Calculated properties

Within r2SCAN+rVV10, TaNiSe2 [P21/c] is found to have a mean atomic volume of 19.3 A^3/atom. Within r2SCAN, TaVCo [Imma] is found to have a mean atomic volume of 13.7 A^3/atom. Within r2SCAN, Sc2PtGa [P4/mmm] is found to have a mean atomic volume of 18.2 A^3/atom. Experimentally, LaAlO3 (Pm-3m) has a volume of 11.08 Å³/atom (diffraction). LaAlO3 [P21/c] was studied in r2SCAN, where its mean atomic volume equals 15.3 A^3/atom. Within r2SCAN, Sr2Rh3AgSb4 [P-4m2] is found to have a mean atomic volume of 22.9 A^3/atom. Within r2SCAN, VCr3 [Cmcm] is found to have a mean atomic volume of 12.9 A^3/atom. Within r2SCAN+rVV10, Ag3TeSe2 [P21/m] is found to have a mean atomic volume of 24.3 A^3/atom. Within r2SCAN, Ca5Mg [Cmmm] is found to have a mean atomic volume of 38.8 A^3/atom. Within r2SCAN, Mg3Rh2PdSn3 [P-62m] is found to have a mean atomic volume of 17.9 A^3/atom. Within r2SCAN+U, Cs2NaCeBr6 double perovskite is found to have a mean atomic volume of 38.5 A^3/atom. SrYCoO4 [Aem2] was studied in r2SCAN+U, where its mean atomic volume equals 11.9 A^3/atom. Within r2SCAN+U, Ni3MnCr2(PO4)6 [R3] is found to have a mean atomic volume of 11.4 A^3/atom. Within r2SCAN+U+rVV10, SrMnBr4 [Cccm] is found to have a mean atomic volume of 34.7 A^3/atom. La4Pt3Cu [Pm] was studied in r2SCAN, where its mean atomic volume equals 25.3 A^3/atom. CuInTiS4 [Imma] was studied in r2SCAN, where its mean atomic volume equals 19.4 A^3/atom. Within r2SCAN, Mg2Ir2Al [Immm] is found to have a mean atomic volume of 16.8 A^3/atom. ScZr3Rh4 [Pmmm] was studied in r2SCAN, where its mean atomic volume equals 17.4 A^3/atom. CoRhPd [I4mm] was studied in r2SCAN, where its mean atomic volume equals 13.5 A^3/atom. In experiments on TiAu (Pm-3m), the volume is 17.23 Å³/atom (diffraction). B11 TiAu [P4/nmm] was studied in r2SCAN, where its mean atomic volume equals 16.8 A^3/atom. Yb2WO6 [P2/c] was studied in r2SCAN, where its mean atomic volume equals 12.0 A^3/atom. Mg3InTe4 [I-42m] was studied in r2SCAN+rVV10, where its mean atomic volume equals 35.2 A^3/atom. Within r2SCAN+U+rVV10, K2WBr2Cl4 [I4/m] is found to have a mean atomic volume of 27.6 A^3/atom. Within r2SCAN, Mg2MnNbN4 [P2/m] is found to have a mean atomic volume of 10.1 A^3/atom. Within r2SCAN, TaCoIrCu [F-43m] is found to have a mean atomic volume of 13.7 A^3/atom. BaCu2Ge2 [I4/mmm] was studied in r2SCAN, where its mean atomic volume equals 20.1 A^3/atom. Within r2SCAN, Y6RuGa2 [P-62m] is found to have a mean atomic volume of 25.7 A^3/atom. Within r2SCAN, SrCoZr2N4 [Cmcm] is found to have a mean atomic volume of 13.0 A^3/atom. Zr5Co2Bi2 [Cmce] was studied in r2SCAN, where its mean atomic volume equals 21.8 A^3/atom. Within r2SCAN, Na4Mn3PaSe8 [R-3m] is found to have a mean atomic volume of 23.1 A^3/atom. Within r2SCAN, Ti2MnPdPt2Al2 [P-4m2] is found to have a mean atomic volume of 14.8 A^3/atom. When As (Cmce) is measured, the volume is 22.43 Å³/atom (diffraction). black As was studied in r2SCAN+rVV10, where its mean atomic volume equals 23.5 A^3/atom. Hf3Ni2Ge3 [Cmcm] was studied in r2SCAN, where its mean atomic volume equals 15.9 A^3/atom.